First-principles data

compound	space group	system	functional	remark	result	observed
C4H11NO2Se	Pmn21	constrained to the C4H11NO2S lattice	evGW@r2SCAN	-	calculated band gap Eg 8.01 eV	-
LaMnSbO6	P312	-1% equibiaxial strain in (0001)	r2SCAN+rVV10	-	maximum atom-resolved spin moment 2.626 μ_B; orbital moment of the most magnetic element -0.018 μ_B; energy relative to the unstrained structure 2.476 meV/atom; mean in-plane stress σ∥ (positive = tensile) -3.049 GPa	-
PuCo2	Fd-3m	-	DFT-PBEsol	doubtful	density of states N(E) averaged over approximately EF ± 0.2 eV 2.336 states/eV per atom; electron spin polarization in an energy window around EF 74.03 %; maximum atom-resolved spin moment 4.473 μ_B	-
Pd5CuCd4	P4/mmm	-	PET-OMat-S (machine-learned potential)	-	GH 40.26 GPa; VRH-averaged elastic modulus E 108.3 GPa; elastic stiffness constant C11 152.8 GPa; elastic stiffness constant C12 86.22 GPa; elastic stiffness constant C13 107.3 GPa; elastic stiffness constant C33 139.9 GPa	-
LiHg2GaTe4	I-42m	-	DFT (r2SCAN)	-	density ρ 6.269 g/cm3; average nearest-neighbor distance 2.705 angstrom; a 6.482 angstrom; unit-cell parameter c 12.46 angstrom; mean Li-site bond distance (CN = 4) 2.774 angstrom	-
In2PbZrO6	R3	constrained to the Sc2PbZrO6 lattice	DFT (r2SCAN)	-	median photon energy of the optical transitions 7.421 eV	-
Cd5Mg2Se2Te5	R3m	-	DFT (r2SCAN)	-	enthalpy of formation -0.76 eV atom⁻¹	-
UGa3	Pm-3m	-	MACE-MPA-0 (machine-learned potential)	-	enthalpy of formation -0.24 eV atom⁻¹	formation enthalpy -102 kJ/mol (Cu3Au type, 298 K, dynamic differential calorimetry)
C4N5S3	P-1	-	r2SCAN+D3(BJ)	-	V/N 13.5 Å^3/atom	volume 14.26 Å³/atom (293 K, diffraction)
PtAuAg2	R-3m	-	PET-MAD-S 1.6 (machine-learned potential)	-	lowest q = 0 optical phonon frequency ν_opt (minus sign if imaginary) 34.84 cm-1	-
RuCo2GeSi2	Amm2	-	hybrid DFT (HSE06)	doubtful	V/N 11.7 Å^3/atom	-
ZrNiGe4	P4/mmm	+2% equibiaxial strain in (001)	AM05	-	density of states N(E) averaged over approximately EF ± 0.2 eV 0.443 states/eV per atom	-
ZnAg2Mn2O6	R-3	-	PET-OMat-S (machine-learned potential)	without LO-TO splitting	maximum zone-center phonon frequency (no LO-TO splitting) 532 cm-1	-
Pb3CdSe2Te2	R-3m	-	B3PW91	-	calculated band gap Eg 1.41 eV	-
C4H2N10O7	Pc	3 GPa	PET-OMAD-S+D3(BJ) (machine-learned potential)	-	V/N 9.4 Å^3/atom	C4H2N10O7 (Pc) at ambient pressure: volume 10.80 Å³/atom (173 K, diffraction)
ZnTe	P42/mnm	-	DFT-PBEsol	-	V/N 29.3 Å^3/atom	ZnTe (F-43m): volume 28.22 Å³/atom (diffraction)
AgCdAsS4	I-4	-	RPA@r2SCAN	-	enthalpy of formation -0.36 eV atom⁻¹	-
Sc3Cu2Si4	C2/m	-	DFT (r2SCAN)	-	V/N 15.9 Å^3/atom	-
Na3ReH6	Fm-3m	-	PET-OMat-S (machine-learned potential)	-	V/N 12.1 Å^3/atom	-
ScHf2Fe9	R-3m	-1.5% [0001] uniaxial strain	PET-OMat-S (machine-learned potential)	-	V/N 13.4 Å^3/atom	-
Ga3AlAs3Sb	R3m	-1.2% equibiaxial strain in (0001)	SCAN	doubtful: the gap is so narrow that the bands may be crossed or inverted	calculated smallest direct gap 0.056 eV	-
CaCrCoC2	I-4m2	up-up-down spin configuration	DFT (r2SCAN)	doubtful	V/N 12.3 Å^3/atom	-
Fe5Si	P-3m1	-0.5% equibiaxial strain in (0001)	DFT-PBEsol	-	density of states N(E) averaged over approximately EF ± 0.2 eV 0.808 states/eV per atom; electron spin polarization in an energy window around EF -12.14 %; maximum atom-resolved spin moment 2.315 μ_B; MCA energy (positive for easy-axis anisotropy) -0.001 meV/atom; magnetocrystalline anisotropy constant K (K > 0 for an easy axis) -0.017 MJ/m³; orbital moment of the most magnetic element 0.036 μ_B	-
Cr2Hf2C3	C2/m	-	mBEEF	-	calculated band gap Eg 0.00 eV	-